crystal & space group & system & theory & remark & result & measured \\
\hline
BiCuOTe(100) & P4/nmm & thickness t = 6.1 Å & r²SCAN & doubtful & work function Φ 3.7 eV & - \\
B2 CoFe & Pm-3m & (110) surface, 11.9 Å film & LDA & - & work function Φ 4.9 eV & - \\
Sn2ZrHfS8 & Pm & two-dimensional crystal, 2-layer & r2SCAN+D3(BJ) & - & cleavage energy 0.3 J/m² & - \\
Cu2Th & - & slab cut parallel to the (10-11) plane, roughly 10 angstroms thick & GGA-PBEsol & - & a 4.339 Å; unit-cell parameter b 10.15 Å; avg. NN distance r_NN 2.614 Å; height difference Δz between the highest and lowest atoms 7.670 Å & - \\
PdK2F4 & I4/mmm & - & GGA-PBE & - & electronic density of states near the Fermi level (within about 0.2 eV) 0.224 states/eV per atom & - \\
CoC2N2S2 & C2/m & two-dimensional crystal, 1L & rev-vdW-DF2 & - & work function Φ 4.8 eV & - \\
GaS & R-3m & - & HSE06@PBE & doubtful: the step to a band edge, which was taken from another method's bands, may not hold here & theoretical E_g^dir 2.350 eV & GaS (3-layer polytype, R-3m): band gap 2.55 eV (film, room-temperature photoluminescence) \\
WSiC2(11-20) & P3m1 & thickness t = 7.7 Å & GGA-PBEsol & - & γ_surf 2.2 J/m² & - \\
ordered W0.25Mo0.75N & P-6m2 & neutral N self-interstitial (N_{i}), 32-atom cell, chemical potentials of the pure elements & PET-MAD-S 1.6 (machine-learned potential) & - & defect formation enthalpy ΔH_f 2.0 eV & - \\
rutile SnO2 & - & neutral O self-interstitial (O_{i}), 24-atom supercell, Sn-rich conditions & PET-MAD-S 1.6+D3(BJ) (machine-learned potential) & - & defect formation enthalpy ΔH_f 5.4 eV & - \\
Ga2In2As3Sb(11-20) & R3m & thickness t = 10.6 Å & LDA & - & CBM depth below vacuum 4.3 eV & - \\
BaCo2As2 & I4/mmm & (101) surface, 11.0 Å film & MACE-MPA-0 (machine-learned potential) & - & γ_surf 0.9 J/m² & - \\
Ti3SrBa2O9 & Cmmm & - & LAK & - & theoretical energy band gap 2.3 eV & - \\
Ca4SiIBr3 & P-43m & - & LDA & - & effective mass of electrons 0.15 mₑ & - \\
WS2 & P6_3/mmc & two-dimensional crystal, 2-layer & optB88-vdW & - & harmonic average of the effective mass of holes over crystal directions 0.971 mₑ & - \\
ordered AlP0.5As0.5 & P3m1 & - & HSE & - & theoretical energy band gap 2.4 eV & - \\
Al4PAsSb2 & Cm & (010) surface, 4.1 Å film & GGA-PBEsol & - & CBM depth below vacuum 3.8 eV & - \\
tetragonal scheelite VBiO4(001) & - & thickness t = 11.6 Å & r²SCAN & doubtful & shortest nearest-neighbor distance 1.664 Å & - \\
rock salt SnSb(110) & - & thickness t = 12.9 Å & GGA-PBE & doubtful: it includes the strain energy of another functional's geometry & γ_surf 0.3 J/m² & - \\
double perovskite TaYBa2O6(110) & Fm-3m & thickness t = 6.0 Å & GGA-PBEsol & - & CBM depth below vacuum 2.7 eV & - \\
Y2Sc2InN5 & I4/mmm & (110) surface, 7.1 Å film & GGA-PBE & - & CBM depth below vacuum 2.9 eV & - \\
MoPtSe3Te & P3m1 & neutral Mo monovacancy (V_{Mo}), 24-atom cell, chemical potentials of the pure elements & rev-vdW-DF2 & - & defect formation enthalpy ΔH_f 3.2 eV & - \\
CaPd2Ge2 & I4/mmm & Hf substituting for Ca, 1 in 5 & r²SCAN & - & a 4.245 Å; lattice parameter c 10.15 Å; average distance from the dopant site to its 16 nearest neighbors 3.245 Å; ΔV/V (per-atom volumes) -2.569 % & - \\
Mg2SnSiN4 & I-4 & neutral Si-on-Sn antisite, 32-atom cell, from the pure elements & GGA-PBEsol & - & defect formation enthalpy ΔH_f -2.9 eV & - \\
Sc2InN3 & Immm & neutral N vacancy (site 1 of 2), under +2.4% of biaxial strain in the (001) plane ({110} on the underlying cubic axes), 30-atom cell, from the pure elements & MACE-MPA-0 (machine-learned potential) & - & defect formation enthalpy ΔH_f 2.3 eV & - \\
Ir2Sr & I4_1/amd & ε_biaxial = -1%, strain plane (001) & GGA-PBEsol & - & a 5.354 Å; lattice parameter c 7.740 Å & - \\
GaInAl10N12 & C2/m & - & GGA-PBEsol & - & average volume per atom 9 Å³ per atom & - \\
VOCl & Pmmn & two-dimensional crystal, 1L & LDA & - & work function Φ 5.3 eV & - \\
WTiO5(100) & Pmn2_1 & thickness t = 7.6 Å & revPBE & - & CBM depth below vacuum 4.4 eV & - \\
In3P2As & Imm2 & - & LDA & - & heat of formation -0.2 eV/atom & - \\
CdCl2 & R-3m & two-dimensional crystal, 3-layer & r2SCAN+D3(BJ) & - & ionization potential (IP) 8.4 eV & - \\
Hg10Ag2Cd3Te15 & P1 & closely spaced dopants & r²SCAN & doubtful: the reference from which the result counts may be unsound & pair binding energy (negative = bound) 0.065 eV & - \\